Co4NiAl5 (P4/mmm, No. 123) by EAM (force field) => V/N 13.1 Å³ per atom
Pt9AuSn2 (P4/mmm), +3% biaxial strain in the (001) plane, other dimensions held by HSEsol => near-Fermi-level density of states (DOS, window half-width ≈ 0.4 eV) 0.653 states/eV per atom, ΔE vs. the undeformed cell 41.43 meV/atom, direction-averaged in-plane stress σ_ip (positive for tension) 13.00 GPa
C7H5NO5 (P-1) by HSE06+D3 => V/N 9.9 Å³ per atom [observed: volume 9.91 Å³/atom (120 K, diffraction)]
BaNiS2O8 (R-3) by r2SCAN => magnetic moment 0.17 μB per atom
Cd2Hg2STe3 (P3m1, No. 156) by r2SCAN => isotropic shear modulus μ (Hill approximation) 12.44 GPa, VRH-averaged elastic modulus E 34.00 GPa, C11 58.60 GPa, C12 36.93 GPa, C13 29.15 GPa, C33 74.44 GPa
NaAg3HfTe4 (P-43m, No. 215) by PBEsol => E_f -0.44 eV atom⁻¹
Hf2Ti2SnS10 (C2/m, No. 12) by CHGNet 0.3.0+D3(BJ) (machine-learned potential) => V/N 20.2 Å³ per atom
TaNbNi3 (P4mm, No. 99) by r2SCAN => near-Fermi-level density of states (DOS, window half-width ≈ 0.2 eV) 0.512 states/eV per atom
CsRbAg2SSe (Amm2, No. 38) by HSE06 => E_f -0.77 eV atom⁻¹
ordered Sn0.375Si0.625 (Pmm2, No. 25) by GFN1-xTB (tight binding) => V/N 25.5 Å³ per atom
Ti4InAs3 (P6_3/mmc, No. 194), (11-20) in-plane biaxial strain of +3% by r2SCAN => cell parameter a 3.655 Å, c-axis lattice parameter 27.02 Å, crystal density 5.808 g/cc, ⟨d_NN⟩ 2.599 Å, d_min(In–first shell) 3.027 Å, longest In–neighbour distance in the first coordination sphere 3.064 Å
AuNiS2 (P6_3/mmc, No. 194) by PET-OMat-S (machine-learned potential) => E_f -0.24 eV atom⁻¹
CsFeF6 (R-3, No. 148) by vdW-DF-cx (remark: doubtful) => average electron effective mass 5.14 m₀
BaCa2InO4F (I4/mcm, No. 140) by PBEsol (remark: doubtful) => harmonic average of the effective mass of holes over crystal directions 3.350 m₀
ordered MoSn0.5Ge0.5 (R3m, No. 160) by r2SCAN => near-Fermi-level density of states (DOS, window half-width ≈ 0.2 eV) 0.750 states/eV per atom, mean magnitude of the group velocity on the Fermi surface 3.905 10⁵ m/s
hafnium dodecaboride (Fm-3m, No. 225) by LAK => V/N 7.7 Å³ per atom